DFT results

crystal, space group, case, method, remark, magnetic moment [Bohr magnetons per atom], lab value
(100)-oriented PdNi₄Cu₄ surface, No. 139, 7.6 Å film, r2SCAN, -, 0.3, -
Co₂Ni₂Cu, No. 164, -, LDA, -, 0.8, -
FeCo₂, No. 12, -, r2SCAN, -, 2.2, -
(112̄0)-oriented LaCo₂ surface, No. 191, 7.8 Å film, AM05, -, 0.6, -
Fe₇Co₂, No. 164, -, HSE03, -, 2.5, -
(100)-oriented CoNi₂Zn surface, No. 139, 5.3 Å film, PBEsol, -, 0.6, -
GdSi, No. 62, -, HSE06, -, 3.7, "saturation moment per atom = 3.65 μB (single crystal, in a saturating field, 4.2 K, pulsed-field magnetization up to 40 T)"
(110)-oriented VMnFeAl surface, No. 216, 6.0 Å film, vdW-DF2, doubtful, 0.7, -